Simulation summary

crystal, space group, system, lab value, functional, remark, result
MnPtSb, "F-43m, #216", -, saturation moment per atom 1.32 μB (C1b), DFT-LDA, -, net magnetization 1.34 μB/atom
InAl2As2Sb, "Imm2, #44", -, -, DFT (PBEsol), -, bulk modulus K 60 GPa
In2B2N3P, "P3m1, #156", -, -, DFT-LDA, -, DOS near E_F (about ±0.2 eV) 0.251 states/eV per atom
ordered ZnS0.5Te0.5, "R3m, #160", -, -, PBE+D3, -, m_h* (harmonic average over directions) 0.210 mₑ
Sn2GeSeTe2, "P3m1, #156", +0.5% biaxial strain in the (0001) plane, -, DFT (PBEsol), -, volume 28.0 Å^3/atom
ordered Sc0.5Ga0.5N, "P3m1, #156", -, -, HSE06 hybrid DFT, -, calculated direct band gap 3.303 eV
ordered Mg0.5Cd0.5S, "P3m1, #156", -, -, PET-MAD-S 1.6 (machine-learned potential), -, volume 24.0 Å^3/atom
hexagonal WO3, P6/mmm, -, WO3 (P21/c): electronic permittivity 5 (300 K), DFT (PBEsol), -, lowest optical-branch frequency at the BZ center (negative for an imaginary mode) -266.7 cm^-1; one-third of the trace of the high-frequency dielectric tensor 8.093
AlBN2, P-6m2, at 2 GPa, -, PBE+D3(BJ), without LO-TO splitting, maximum zone-center phonon frequency (no LO-TO splitting) 1244 cm^-1
cubic double perovskite Ba2YNbO6, -, -0.5% biaxial strain in the (111) plane, unstrained Ba2YNbO6 (Fm-3m): volume 14.99 Å³/atom (diffraction), RPBE, -, volume 15.8 Å^3/atom
MgN2, "I4/mmm, #139", -, -, RPBE, -, DOS near E_F (about ±0.2 eV) 0.557 states/eV per atom; mean magnitude of the group velocity on the Fermi surface 3.904 10⁵ m/s
NbNiSi, F-43m, at 1.5 GPa, -, DFT-LDA, without LO-TO splitting, maximum zone-center phonon frequency (no LO-TO splitting) 319 cm^-1